| formula | space group | theory | result | expt. |
|---|---|---|---|---|
| Li₃Co₅Fe₂Se₁₀ | P4̄m2, No. 115 | DFT (r2SCAN) | net magnetic moment μ 0.0 μB per atom | - |
| Co₂TiGe | Fm3̄m, No. 225 | DFT (r2SCAN) | formation enthalpy -0.5 eV per atom | formation enthalpy = -237 kJ/mol, or -0.615 eV per atom (give or take 0.039, at 298 K, by direct synthesis calorimetry) |
| Mn₄Ir₂TlTe₂ | I4/mmm, No. 139 | DFT (r2SCAN) | average volume per atom 21 A^3/atom | - |
| Cr₃MoO₆ | R3̄, No. 148 | r2SCAN+U | strain ε of the best symmetry-retaining coincidence lattice with Ni(111) 2.0 %; minimum coincidence cell area A_min on Ni(111) (misfit ≤ 2%) 68 Å²; misfit strain for the best simple symmetry-preserving match to Ni(111) 2.0 %; epitaxial strain on Ni(111) (best simple match) 2.0 % | - |
| LaCoO₂F | P4/mmm, No. 123 | DFT (r2SCAN) | strain ε of the best symmetry-retaining coincidence lattice with Fe(001) 2.6 %; minimum coincidence cell area A_min on Fe(001) (misfit ≤ 2%) 140 Å²; epitaxial strain on Fe(001) (best simple match) 2.6 % | - |
| Co5Si2 | R-3m | DFT (r2SCAN) | crystal density 7.86 g/cm^3; decomposition energy (negative if stable) 9 meV atom⁻¹; E_coh 4.97 eV per atom; electronic DOS g(E_F) 0.61 per eV per atom | - |
| Fe2TiSi | Fm-3m | DFT (r2SCAN) | lattice mismatch strain with GaAs(111) for the best simple match that retains symmetry 0.4 % | - |
| KMnTe₂ | I4̄m2, No. 119 | DFT (r2SCAN) | crystal density 4.31 g/cm^3; decomposition energy (negative if stable) 127 meV atom⁻¹; E_coh 2.90 eV per atom; electronic DOS g(E_F) 0.38 per eV per atom | - |